Formula; Space group; System; experimental value; Functional; Remark; Result
Ti₅Nb₅Mo₂ intermetallic; C2/m; V_Ti (q = 0) (next to 3 Mo, 8 Nb and 3 Ti), supercell size: 36 atoms; -; r2SCAN; -; density of states within about 0.4 eV of the Fermi level 1.301 states/eV per atom
CsAlSe₂ (cesium aluminum selenide); Ama2; (110) surface, 11.0 Å thick layer; -; r2SCAN; -; surface energy 0.4 J/m²
MgCd₂Zn₂Se₅ (magnesium cadmium zinc selenide); R3m; -; -; HSE06; -; "calculated widest gap near the Fermi level 1.859 eV; calculated gap between filled and empty levels 1.859 eV"
orthorhombic lutetium manganite; -; -; LuMnO3 (P63cm): band gap = 1.1 eV (single crystal, onset of optical conductivity); HSE06; doubtful; calculated widest gap near the Fermi level 1.928 eV